Calculated properties

NbAl₈ intermetallic (space group I4/mmm, #139); PBEsol; volume 16.1 Å³ per atom
lead mercury selenide (Pb₄HgSe₅) (space group R3̄m, #166); PBEsol; ΔEf -0.44 eV/atom
Ti₄Al₃ intermetallic (space group P6/mmm, #191), ε_[112̄0] = +2%, uniaxial; r2SCAN; unit-cell edge length a 5.166 angstrom; unit cell dimension c 4.908 angstrom; density ρ 3.945 g/cm3; mean nearest-neighbour distance 2.574 angstrom; shortest center-to-vertex distance in the Ti coordination polyhedron 2.262 angstrom; distance from Ti to its farthest first-shell neighbor 3.225 angstrom
Th₄N₂Bi₂SO (space group C222, #21), biaxially strained by +1% in the (100) plane; HSE06; distance from N to its farthest first-shell neighbor 2.471 angstrom; strain along the (100) plane normal -0.567 %
Cd3Zn2Te5 (space group Cm); TM; calculated Eg 1.16 eV; vs observed: Zn0.40Cd0.60Te (alloy, F-43m): band gap 1.84 eV (film, 4.5 K, exciton photoluminescence plus binding energy)
bismuth sodium titanate (NaBiTi₂O₆) (space group C2/m, #12); HSE06; calculated Eg 4.11 eV; vs observed: Bi0.5Na0.5TiO3 (rhombohedral perovskite, R3c): band gap 3.07 eV (powder, UV-vis absorption)
Mo2O2ICl7 (space group P1), +1.5% biaxial strain in the (100) plane; rev-vdW-DF2; calculated direct band gap 0.622 eV
NbV₅ intermetallic (space group P3̄m1, #164), ε_[0001] = +1%, uniaxial; HLE17; electronic DOS in a window of about ±0.2 eV centered on the Fermi energy 1.970 states/eV per atom
Y₇LuC₃N (space group R3m, #160); r²SCAN+SOC; electronic DOS in a window of about ±0.4 eV centered on the Fermi energy 0.668 states/eV per atom
Nb₅MoCo₄ intermetallic (space group P4/mmm, #123); r2SCAN (remark: doubtful: a missing or small moment may come from starting with too little spin, or none); ΔEf 0.06 eV/atom
cadmium cyanamide (CdCN₂) (space group P6₃/mmc, #194); RPA@r²SCAN; ΔEf 0.11 eV/atom
argon (Ar) (space group Im3̄m, #229), 2 GPa; PET-OMat-S+D3(BJ) (machine-learned potential); volume 32.7 Å³ per atom
titanium germanide (TiGe) (space group P4/mmm, #123); HSE06 (remark: doubtful: the cell is unstable against strain in DFT); c11 250.3 GPa; c12 52.04 GPa; c13 90.53 GPa; c33 238.2 GPa; c44 27.70 GPa
carbon ditelluride (CTe₂) (space group Pa3̄, #205); MGGAC; hole effective mass mh* harmonically averaged over directions 0.697 m0
BaRu₂SiP (space group I4mm, #107); r2SCAN; ΔEf -0.88 eV/atom
BaCa₃Rh₆Cu₂ intermetallic (space group R3m, #160), uniaxially strained by -3.6% along [0001], zero transverse strain; r2SCAN (remark: doubtful); energy relative to the unstrained structure 12.84 meV per atom